Calculated properties

formula & symmetry & system & lab value & functional & remark & calculated minimum direct band gap [eV] \\
\hline
AlGaAsSb(11-20) slab & No. 160 & 8.4 Å thin film & - & PBE & - & 1.085 \\
low quartz (SiO2) & - & (0001) surface plane, 5.5 Å thin film & bulk SiO2 (P42/mnm): optical gap = 8.75 eV (single crystal, 290 K, optical absorption threshold) & PBE+D3(BJ) & - & 3.788 \\
ZnCdSSe(11-20) slab & No. 156 & 8.1 Å thin film & Cd0.5Zn0.5S0.5Se0.5 (wurtzite, P63mc): band gap = 2.43 eV (film, 300 K, optical transmission) & PBE0@PBE & - & 3.668 \\
Ga3Sb2P(010) slab & No. 44 & 12.5 Å thin film & - & PBE+D3(BJ) & - & 0.420 \\
wurtzite AlSb(11-20) slab & - & 6.6 Å thin film & bulk AlSb (zincblende, F-43m): smallest direct gap = 2.3 eV (0 K, at zone centre) & HSE06@PBE & - & 1.491 \\
BiSbTe3 & No. 160 & freestanding sheet, 2-layer slab & - & HSE06 & - & 0.848 \\
HgCaF4(100) slab & No. 65 & 10.9 Å thin film & - & PBEsol & doubtful & 2.053 \\
Sc2BiO4Br & P4/mmm & (101) surface, 3.6 Å film & - & r2SCAN & - & 3.356 \\
Al2AsSb(11-20) slab & No. 160 & 18.7 Å thin film & - & WC & - & 0.953 \\
RbCsF2(11-20) slab & No. 166 & 4.2 Å thin film & - & PBE & - & 4.431 \\
CdZnNF & P3m1 & (11-20) surface, 5.1 Å film & - & PBE & doubtful: the gap is so narrow that the bands may be crossed or inverted & 0.130 \\
Si3Ge2Sn & P3m1 & (11-20) surface, 6.0 Å film, hydrogen-capped & - & HSE06@PBE & - & 2.096 \\